Calculations on Cs2Fe3HfF12 [C2/m] with r²SCAN yield a largest single-site spin moment (m_max) of 3.700 μ_B.
Calculations on strontium magnesium rhenium oxide (Sr2MgReO6) [Fm-3m] (external pressure of 20 GPa) with BLYP (remark: doubtful) yield a largest single-site spin moment (m_max) of 0.002 μ_B.
With GGA-PBE, we obtain for calcium manganese fluoride (CaMnF4) [I4/mcm] ((001) biaxial strain, ε = +1.2%) a largest single-site spin moment (m_max) of 4.145 μ_B, an elastic strain energy of 1.580 meV atom⁻¹ and a mean in-plane stress (negative in compression) of 1.527 GPa.
With GGA-PBE, we obtain for manganese zirconium oxide (MnZrO3) [R3c] (remark: not the ground state) a largest single-site spin moment (m_max) of 4.488 μ_B.
With PBE+U, we obtain for BaGdSi4N7 [P63mc] a largest single-site spin moment (m_max) of 6.840 μ_B.
Calculations on vanadium tin sulfide (VSnS4) [P-3m1] with optB88-vdW yield a largest single-site spin moment (m_max) of 1.201 μ_B.
With r²SCAN, we obtain for Rb3VO3F2 [Fmm2] a largest single-site spin moment (m_max) of 0.000 μ_B.
With r²SCAN, we obtain for AgCoAlF6 [P321] a largest single-site spin moment (m_max) of 2.790 μ_B.
Calculations on ilmenite-type MnNiO3 [R-3] with HSE yield a largest single-site spin moment (m_max) of 2.601 μ_B. Experiment gives MnNiO3 (R-3) an ordered moment of 2.2 μB (for Mn, neutron diffraction).
Calculations on cerium vanadium oxide (CeVO3) [Pm-3m] with GGA-PBEsol (remark: doubtful) yield a largest single-site spin moment (m_max) of 0.983 μ_B.
Calculations on Y2MnSe4 [Fd-3m] (on the lattice of Y2ZnSe4) with HSE yield a largest single-site spin moment (m_max) of 4.498 μ_B.
With r²SCAN, we obtain for cobalt nickel tungsten oxide (CoNiW2O8) [C2/m] a largest single-site spin moment (m_max) of 2.700 μ_B.
Calculations on ilmenite-type SnMnO3 [R-3] with PBE+U (remark: not the ground state) yield a largest single-site spin moment (m_max) of 4.515 μ_B.
Calculations on mercury chromium sulfide (HgCr2S4) [Fd-3m] with GGA-PBEsol yield a largest single-site spin moment (m_max) of 2.727 μ_B. When it is measured, the ordered moment is 2.71 μB (for Cr, 4.2 K).
With r²SCAN, we obtain for calcium lead vanadium oxide (Ca2PbV2O8) [R3m] a largest single-site spin moment (m_max) of 0.000 μ_B.
Calculations on GdNi4Sn2 [P42/mnm] with PBE+U yield a largest single-site spin moment (m_max) of 6.950 μ_B.
Calculations on NaVO2F2 [P21/m] with r²SCAN yield a largest single-site spin moment (m_max) of 0.000 μ_B.
With HSE, we obtain for LaYV2O6 [P-3m1] (spins ferromagnetic) a largest single-site spin moment (m_max) of 1.512 μ_B.
Calculations on hafnium tantalum titanium oxide (HfTa2TiO8) [Pm] (external pressure of 8 GPa) with HSE yield a largest single-site spin moment (m_max) of 0.856 μ_B.
With PBE+U, we obtain for europium magnesium germanide (EuMgGe) [Pnma] a largest single-site spin moment (m_max) of 6.750 μ_B.
Calculations on intermetallic Ti5Mn2Os21 [P-3m1] with GGA-PBE yield a largest single-site spin moment (m_max) of 0.470 μ_B.
With r²SCAN, we obtain for silver manganese oxide (Ag3MnO3) [P42/mnm] a largest single-site spin moment (m_max) of 3.600 μ_B.
With rSCAN, we obtain for a sheet of ordered VTe1.5S0.5 a largest single-site spin moment (m_max) of 1.019 μ_B.
With r²SCAN, we obtain for NdOI [P4/nmm] a largest single-site spin moment (m_max) of 2.712 μ_B.
With PBE+U, we obtain for Sr2VSi2O8 [P4bm] a largest single-site spin moment (m_max) of 1.040 μ_B.
With GGA-PBEsol, we obtain for bismuth scandium iron oxide (Bi2ScFeO6) [R3] ((11-20) biaxial strain, ε = +3%) a largest single-site spin moment (m_max) of 3.937 μ_B, an elastic strain energy of 10.02 meV atom⁻¹ and a mean in-plane stress (negative in compression) of 4.159 GPa.
Calculations on K3Re2OBr10 [I4/mmm] (-1% uniaxial strain along [001]) with GGA-PBEsol yield a largest single-site spin moment (m_max) of 1.101 μ_B, an elastic strain energy of 0.096 meV atom⁻¹ and a uniaxial stress (tension positive) of -0.144 GPa.
Calculations on Mn2OF3 [Imma] with r²SCAN yield a largest single-site spin moment (m_max) of 4.490 μ_B.
With r²SCAN, we obtain for Na2Mn2TeO6 [C2/m] a largest single-site spin moment (m_max) of 4.510 μ_B.
Calculations on Cs3Mn8O17 [C2/m] with r²SCAN yield a largest single-site spin moment (m_max) of 3.200 μ_B.
With PBE+U, we obtain for calcium nickel oxide (Ca4Ni2O7) [Cmce] a largest single-site spin moment (m_max) of 1.220 μ_B.
With GGA-PBEsol, we obtain for LiMnO2 [Pmmn] (+0.5% biaxial strain in the (010) plane) a largest single-site spin moment (m_max) of 3.383 μ_B, an elastic strain energy of 0.310 meV atom⁻¹ and a mean in-plane stress (negative in compression) of 1.408 GPa. When LiMnO2 (Pmmn) is measured, the ordered moment is 3.69 μB (for Mn, at 11 K, by neutron diffraction, on a powder).